Calculated properties

formula & symmetry & case & method & remark & result & measured \\
\hline
Co2CaAs2 & I4/mmm & - & LDA & - & density of states within about 0.4 eV of the Fermi level 0.729 states/eV per atom; spin polarisation near the Fermi level 2.08 %; largest spin moment on one atom 0.554 μB & ordered moment = 0.37 μB (for Co, 10 K, saturation magnetisation) \\
HfSeTe & P3m1 & point defect Bi_Te (site 3 of 3), 16.7% Bi doping & r2SCAN & - & density of states within about 0.4 eV of the Fermi level 0.221 states/eV per atom & - \\
cobalt sulfoantimonide & P213 & - & PBE & - & computed band gap 0.5 eV & CoSbS (Pbca): band gap = 0.62 eV (single crystal, 10 K, absorption edge in optical conductivity) \\
Al4Sb3As & P-43m & - & PET-OMat-S+D3(BJ) (machine-learned potential) & - & shear modulus (Hill average) 30.26 GPa; Young's modulus (Hill average) 77.40 GPa; highest zone-centre vibration of the computed cell 352.7 cm⁻¹; energy of mixing from AlSb and AlAs in the F-43m structure 20.00 meV/atom & - \\
(001) CrGeTe2 surface & Pnnm & 8.1 Å thick film & PBE & - & work function 4.3 eV & - \\
BiSb3Te6 & Pm & 2D sheet, N = 2 layers & HSEsol & - & ionization energy 5.0 eV & - \\
B2 TiRu & - & point defect Zn_Ti, 25% Zn doping & revTPSS & - & density of states within about 0.4 eV of the Fermi level 0.615 states/eV per atom & - \\
VWS3Se & P3m1 & neutral point defect Vac_S (site 3 of 3), vs. pure elements, 24 atoms/cell & vdW-DF & doubtful: it includes the strain energy of another functional's geometry & formation energy 1.7 eV & - \\
AlZr2AsTe2 & P-4m2 & point defect Pb_Al, substitution level 1/4 & PBEsol & - & density of states within about 0.4 eV of the Fermi level 0.299 states/eV per atom & - \\
α-quartz GeO2 & P3121 & - & MACE-MPA-0 (machine-learned potential) & - & volume 14 Å³/atom & volume = 13.53 Å³/atom (diffraction) \\
ZnLi2 & Cm & neutral point defect V_Li (site 1 of 2), Zn-rich environment, 27 atoms per supercell & PBE+D3(BJ) & doubtful: it includes the strain energy of another functional's geometry & formation energy 0.8 eV & - \\
GaIn3P4 & R3m & neutral point defect V_In (site 2 of 3), 32 atoms/cell & PBEsol+D3 & doubtful: the moment doesn't fit the electron count, so bands are partly filled on this k-mesh & net spin moment of the cell 0.815 μB; largest spin moment on one atom 0.482 μB & - \\
InScSb2Te6 & - & neutral point defect V_Te (site 3 of 6) in a sheet, vs. pure elements, 20 atoms/cell & PET-OMAD-S (machine-learned potential) & - & formation energy 1.7 eV & - \\
(11-20) Al2Ru4NbTi surface & R-3m & 4.3 Å thick film & r2SCAN & doubtful: it includes the strain energy of another functional's geometry & surface energy 2.6 J/m2 & - \\
Ca5Si3 & Fmmm & point defect Al_Si (8-fold site), substitution level 1/12 & PBEsol & - & lattice constant a 10.75 Å; lattice constant b 10.74 Å; lattice constant c 14.62 Å; mean distance from the doped site to its 8 nearest neighbours 3.291 Å; change in volume per atom 1.345 % & - \\
TiZrN2 & R-3m & neutral point defect O_i, 28 atoms/cell & PBE & - & density of states within about 0.4 eV of the Fermi level 0.356 states/eV per atom & - \\